DFT results

* cubic barium zirconate: HSE volume 14.7 Å³/atom [measured: volume = 14.73 Å³/atom (diffraction)]
* trigonal CoGaMn [P-3m1, No. 164], without spin polarization: r²SCAN volume 11.2 Å³/atom
* pyrite-type copper disulfide: r²SCAN volume 16.1 Å³/atom [measured: volume = 16.17 Å³/atom (diffraction)]
* hexagonal Fe3NiP2 [P-62m, No. 189]: r²SCAN volume 11.0 Å³/atom
* La2Co2O3Te2 [I4/mmm]: r²SCAN volume 19.1 Å³/atom
* defect chalcopyrite cadmium thiogallate: r²SCAN+U volume 22.8 Å³/atom [measured: volume = 22.37 Å³/atom (diffraction)]
* monoclinic HfSSe2 [P2_1/m, No. 11]: r²SCAN volume 23.2 Å³/atom
* tetragonal Hf4NiSi [P4/mcc, No. 124]: r²SCAN volume 18.2 Å³/atom